DFT results

compound & symmetry & case & method & calculated band gap [eV] & experiment \\
\hline
CsRbLi2HfSe4 & No. 3 & - & GW (G0W0@PBE) & 4.13 & - \\
kesterite Cu2ZnSnSe4 & No. 82 & ε_biax = +1% in the (100) plane, all other strains zero & HSE & 0.87 & unstrained Cu2ZnSnSe4 (kesterite, I-4): band gap 0.96 eV (direct, at zone centre, optical absorption) \\
zinc-blende GaN & No. 216 & - & HSE & 3.00 & band gap 3.3 eV (cubic) \\
K2CsNbO4 & No. 82 & - & HISS+SOC & 5.64 & - \\
Ga3AsN2 & No. 119 & - & GGA-PBEsol & 0.00 & - \\
BeTe & No. 216 & - & HSE & 2.71 & band gap 2.8 eV (indirect) \\
ZnMg3S3Se & R3m & +1.5% biaxial strain in the (11-20) plane, other dimensions held & r²SCAN & 2.63 & - \\
ordered AsSeBr0.75Cl0.25 & No. 8 & with the lattice vectors of Sb4Se4Br3Cl & r2SCAN+rVV10 & 0.84 & - \\
Ga3BNP3 & No. 8 & - & HSE & 0.29 & - \\
ordered Ba0.5Sr0.5MoO4 & No. 6 & -1.6% isotropic strain within the (100) plane & HSE & 5.70 & Ba0.5Sr0.5MoO4 (alloy, I41/a): band gap 4.71 eV (nanostructure, UV-visible absorption) \\
Ag2AuTlTiTe4 & No. 111 & - & TPSS & 0.95 & - \\
AuGa & No. 141 & - & HSE & 0.00 & AuGa (Pnma): band gap 0 eV (a metal, no gap) \\
SrNb2Cu2 & No. 139 & - & HISS & 0.00 & - \\
HfSi2GeO8 & Cmm2 & - & GAM & 2.90 & - \\
Sn2GePb5 & Pm & +1.5% biaxial strain in the (001) plane & HSE03 & 0.00 & - \\
BaSc2ZnSe5 & No. 140 & - & GGA-PBEsol & 0.00 & - \\
Mg2Pb3S3Se2 & No. 166 & -2% isotropic strain within the (10-10) plane & GGA-PBEsol & 0.36 & - \\
HfSnSe2Te2 & No. 6 & - & r²SCAN & 0.00 & - \\
Ga4AlP2As3 & R3m & - & HSE & 1.89 & - \\
KBiSe2 & No. 160 & under 3 GPa pressure & GGA-PBEsol & 1.05 & KBiSe2 (R-3m) at ambient pressure: band gap 1.09 eV (powder, diffuse reflectance) \\
VGeW & No. 107 & - & GGA-PBEsol & 0.00 & - \\
MgSnAs2 & Pna21 & on the lattice of MgGeAs2 & r2SCAN-L & 1.35 & - \\
LiTlCl2 & No. 63 & -3% isotropic strain within the (010) plane & SOGGA & 2.99 & - \\
Co3RhSi8 & No. 89 & - & HSE & 0.00 & - \\